{"formula": "LuNOV", "sg": "P4/mmm", "xc": "mTASK", "net magnetization [μB/atom]": 0.00}
{"formula": "Co2FeGa", "sg": "Fm-3m", "xc": "WC", "net magnetization [μB/atom]": 1.25, "lab value": "net moment = 1.26 μB/atom"}
{"formula": "Y2TiAu6", "sg": "P6/mmm", "xc": "r²SCAN", "net magnetization [μB/atom]": 0.17}
{"formula": "FeBiO4", "sg": "I41/a", "xc": "HSE", "net magnetization [μB/atom]": 0.83}
{"formula": "Fe6Ga2N", "sg": "Fm-3m", "xc": "mTASK", "net magnetization [μB/atom]": 1.82}
{"formula": "Cu2MnS3SeSi", "sg": "Cm", "case": "P = 5 GPa", "xc": "WC", "net magnetization [μB/atom]": 0.62}
{"formula": "CoCu2Pt2", "sg": "P-3m1", "xc": "r²SCAN", "net magnetization [μB/atom]": 0.48}
{"formula": "ReRu2Sb", "sg": "Fm-3m", "case": "on the lattice of MnRu2Sb", "xc": "HSE", "net magnetization [μB/atom]": 1.00}
{"formula": "Ca2NiO4", "sg": "I4/mmm", "case": "antiferromagnetic order between adjacent (110) planes", "xc": "HSE", "net magnetization [μB/atom]": 0.00}
{"formula": "Ba2Li2S5U", "sg": "C2/m", "xc": "HSE", "net magnetization [μB/atom]": 0.20}
{"formula": "Pt2S6SeTeV2", "sg": "Cm", "xc": "GGA-PBEsol", "net magnetization [μB/atom]": 0.17}
{"formula": "Br2Ca3Fe2O5", "sg": "I4/mmm", "case": "(001) biaxial strain, ε = -4.5%", "xc": "rev-vdW-DF2", "net magnetization [μB/atom]": 0.54}
{"formula": "Cu8ScSi8U3", "sg": "I4mm", "xc": "GGA-PBEsol", "net magnetization [μB/atom]": 0.31}
{"formula": "Mn3Zn", "sg": "R-3m", "xc": "GGA-PBEsol", "net magnetization [μB/atom]": 0.20}
{"formula": "As2IrMnSr", "sg": "F222", "case": "+1.6% strain applied along the [001] axis", "xc": "GGA-PBEsol", "net magnetization [μB/atom]": 0.00}
{"formula": "Co4Pd4W", "sg": "Cm", "xc": "r²SCAN", "net magnetization [μB/atom]": 0.70}
{"formula": "Cd2IrO4", "sg": "P2/m", "case": "on the lattice of Mn2IrO4", "xc": "r²SCAN", "net magnetization [μB/atom]": 0.14}
{"formula": "CoPd3", "sg": "P4/nmm", "xc": "GGA-PBEsol", "net magnetization [μB/atom]": 0.61, "lab value": "CoPd3 (alloy, Fm-3m): saturation moment per atom = 0.85 μB (magnetic induction)"}
{"formula": "FeWO4", "sg": "P-1", "case": "on the lattice of CuWO4", "xc": "HSE", "net magnetization [μB/atom]": 0.67}
{"formula": "F3H6O3V", "sg": "R3m", "case": "P = 1.5 GPa", "xc": "r²SCANh", "net magnetization [μB/atom]": 0.15}
{"formula": "SnV2S6", "sg": "C2/m", "case": "spins alternating (010) planes", "xc": "DFT-LDA", "net magnetization [μB/atom]": 0.00}
{"formula": "ScCo5", "sg": "P6/mmm", "xc": "r²SCAN", "net magnetization [μB/atom]": 1.31}
{"formula": "corundum-type V2O3", "sg": "R-3c", "xc": "r²SCAN+SOC", "net magnetization [μB/atom]": 0.80}
{"formula": "Hf2Mn3Ir", "sg": "R-3m", "case": "spins up-up-down", "xc": "MS-B86bl", "net magnetization [μB/atom]": 0.34}